Computed values

Q: What does HSE06+D3 give for spinel CdCr2S4 (Fd-3m) (remark: D3 may have made this false)?
A: The formation energy is -1.12 eV/atom.

Q: What does PBEsol give for Pb3(B3O7)(NO3) (Pnma)?
A: The formation energy is -1.67 eV/atom.

Task: estimate the B3LYP result for Sn2P2Se6 (P21/c) (remark: it relaxed far from the starting structure).
Answer: formation energy -0.25 eV/atom

Q: What does r2SCAN+D4 give for palladium iodate (Pd(IO3)2) (Pbca)?
A: The formation energy is -0.34 eV/atom.

Measurements on Na2MoO4 (Fd-3m) find a formation enthalpy of -1466 kJ/mol (powder, 298.15 K, solution calorimetry in NaOH solution).
Q: What does r2SCANh give for sodium molybdate (Na2MoO4) (Fd-3m)?
A: The formation energy is -2.22 eV/atom.

In the lab, CuI (F-43m) shows a formation enthalpy of -67.8 kJ/mol (298.15 K).
Task: estimate the vdW-DF2 result for gamma-copper(I) iodide.
Answer: formation energy -0.23 eV/atom